orthorhombic barium cadmium arsenide (Ba2CdAs2) (Ibam, #72) by r2SCAN+rVV10 => B0 43 GPa
clinoenstatite-type MgGeO3 by r2SCAN meta-GGA => B0 128 GPa; vs lab value: bulk modulus 131 GPa (high-clinoenstatite, elastic wave velocity)
trigonal AlBaGeH (P3m1, #156) by r2SCAN meta-GGA => B0 51 GPa
orthorhombic yttrium silicide (Y3Si5) (Fdd2, #43) by r2SCAN meta-GGA => B0 87 GPa
triclinic zinc chromium titanium nitride (Zn8CrTi7N16) (P1, #1) by r2SCAN meta-GGA => B0 172 GPa
Heusler SnAg2Li by r2SCAN meta-GGA => B0 69 GPa
monoclinic CrAgP2Se6 (C2, #5) by r2SCAN+rVV10 => B0 31 GPa
tetragonal NbFe3Ni12 intermetallic (P4/mmm, #123) by r2SCAN meta-GGA => B0 217 GPa
β-FeBiO3 (Pnma, #62) by r2SCAN+U+rVV10 => B0 186 GPa; vs lab value: FeBiO3 (R3c): bulk modulus 100 GPa (powder, synchrotron XRD in a diamond anvil cell at room temperature)
orthorhombic holmium gallium telluride (Ho3GaTe2) (Immm, #71) by r2SCAN+rVV10 => B0 65 GPa
CuMg30AlO32 (P4/mmm) by r2SCAN meta-GGA => B0 168 GPa
InTeS (P21/c) by r2SCAN+rVV10 => B0 17 GPa
tetragonal Ca6AuIn2 intermetallic (P42/mnm, #136) by r2SCAN meta-GGA => B0 31 GPa
triclinic cobalt gallium selenide (CoGa11Se30) (P1, #1) by r2SCAN+rVV10 => B0 22 GPa
MnP-type IrSi by DFT-LDA => B0 238 GPa
monoclinic magnesium zinc sulfide (Mg2ZnS3) (Cc, #9) by r2SCAN meta-GGA => B0 65 GPa